Calculated properties

Ga3Al2P5 (I-4m2); LAK; orientationally averaged effective hole mass (harmonic average) 0.309 m0
MgZnSc4O8 (F-43m); DFT (PBEsol); orientationally averaged effective hole mass (harmonic average) 1.073 m0
Fe$_2$PtNi$_9$ (P4/mmm, tetragonal), under biaxial strain of +3% in the (001) plane, other dimensions fixed; EAM (force field); elastic strain energy 21.35 meV per atom; average in-plane stress (tensile positive) 9.286 GPa
MoGeSi (Cmmm, orthorhombic), ε_[001] = +2.4%, uniaxial; DFT (PBE); elastic strain energy 9.080 meV per atom; tension-positive uniaxial stress 8.338 GPa
SiAsCl (Ima2, orthorhombic), P = 0.5 GPa; HSE06@PBE; calculated energy band gap 1.61 eV
ordered AlSb$_{0.75}$As$_{0.25}$ (P$\bar{4}$3m, cubic); DFT (PBE); effective mass of electrons 0.17 m0
Cs$_2$Co$_2$As$_2$O$_7$ (Cm, monoclinic); PBE+U; max. atomic spin moment m$_s$ 2.930 μB
RuSi (P4/nmm, tetragonal); DFT (PBEsol) (remark: doubtful: it includes the strain energy of another functional's geometry); formation energy per atom -0.51 eV per atom [measured: RuSi (phase not stated): formation enthalpy = -84.098 kJ/mol]
In$_6$Se$_5$S, two-dimensional (2D) nanosheet, ε$_{biax}$ = -2.4% in plane; HSE06@PBE; calculated energy band gap 2.89 eV
KAuF$_4$ (I4/mcm, tetragonal); HSE06@PBE; calculated E$_g$ (direct) 4.452 eV
Ba$_3$ZrHf$_2$O$_9$ (P4/mmm, tetragonal); MACE-MPA-0 (machine-learned potential); K$_0$ 156 GPa
ordered In$_{0.25}$Al$_{0.75}$P (Pm, monoclinic), P = 1.5 GPa; DFT (PBEsol); effective mass of electrons 0.31 m0
half-Heusler MgCuSb (F-43m), -0.75% biaxial strain in the (001) plane; DFT (PBEsol); ρ 5.988 g/cm³; nearest-neighbor distance averaged over all atoms 2.663 Å; smallest first-neighbour distance of magnesium 2.663 Å; largest Mg–ligand distance in the first coordination shell 2.663 Å; relative change in the (001) interplanar spacing 0.659 %
rhombohedral LaGaO$_3$ (R$\bar{3}$c, rhombohedral), ε_[0001] = -0.75%, uniaxial; r2SCAN+D4; elastic strain energy 0.602 meV per atom; tension-positive uniaxial stress -2.201 GPa
InAl$_5$N$_6$ (P3m1, trigonal); TPSS; volume 11.4 A^3/atom
CaCuO$_2$ (P4/mmm, tetragonal); DFT (PBEsol); Debye temperature derived from elastic moduli 560.8 K
TiV$_3$O$_8$ (P2/m, monoclinic), P = 10 GPa; DFT-LDA; magnetic moment per atom 0.23 μB/atom
In$_4$Ga$_3$AlN$_8$ (P3m1, trigonal); PET-OMat-S (machine-learned potential); volume 13.7 A^3/atom
ScBi$_2$SbTe$_6$ (R3m, rhombohedral); DFT-LDA (remark: doubtful: it includes the strain energy of another functional's geometry); formation energy per atom -0.44 eV per atom
ordered Cd$_{0.75}$Zn$_{0.25}$Se (P$\bar{4}$3m, cubic); SevenNet-0 (machine-learned potential); longitudinal sound speed in the polycrystalline material 3.491 km/s; v$_t$ (polycrystal) 1.600 km/s; Debye temperature derived from elastic moduli 176.2 K
PdTa2S5Se, sheet, +3% uniaxial strain along a shortest lattice vector, other dimensions held; DFT (PBEsol); nearest-neighbor distance averaged over all atoms 2.409 Å; thickness d from the bottommost to the topmost atom 3.558 Å; smallest first-neighbour distance of palladium 2.316 Å; largest Pd–ligand distance in the first coordination shell 2.442 Å
PtAs2 (Pa-3); rev-vdW-DF2; formation energy per atom -0.46 eV per atom [measured: formation enthalpy = -175.7 kJ/mol (powder, 298 K, torsion effusion decomposition pressures)]
TlBiSSe (P4/mmm, tetragonal); SevenNet-l3i5 (machine-learned potential); lowest zone-centre optic mode frequency (negative when imaginary) -168.1 cm-1
TaSe$_2$, two-dimensional (2D) nanosheet; DFT (PBEsol); work function 4.80 eV